Computed values

## Zr$_4$NbPd$_3$, (110) slab, thickness ≈ 7 Å, Pt substituted for the outermost Pd
mBEEF results
computed band gap: 0.00 eV

## orthorhombic SrY$_2$O$_4$ [Cmcm], Na substitutional on Sr, 10% Na doping
GGA-PBEsol results
computed widest gap near the Fermi level: 3.123 eV
computed gap between filled and empty levels: 0.000 eV
lab value: undoped SrY2O4 (Pnma): band gap = 6.1 eV (vacuum-ultraviolet reflectance)

## monoclinic ordered MgSi$_{0.5}$Ge$_{0.5}$O$_3$ [Cm]
rigid-ion Morse (force field) results
remark: doubtful: it relaxed to a cell whose proportions differ from the given one's by over 8%
shear modulus (Hill average): 62.84 GPa
Young's modulus (Hill average): 163.7 GPa
highest zone-centre vibration of the computed cell: 934.9 cm⁻¹
Poisson's ratio (Hill average): 0.303
longitudinal speed of sound in a polycrystal: 7.558 km/s
transverse speed of sound in a polycrystal: 4.021 km/s

## orthorhombic LaZnAl [Imm2], neutral Zn-on-La antisite (site 1 of 2), 24-atom simulation cell
DFT-LDA results
remark: doubtful: the average over energy may be far from the value at the Fermi level itself, and can even change the other way
density of states within about 0.4 eV of the Fermi level: 0.554 states/eV per atom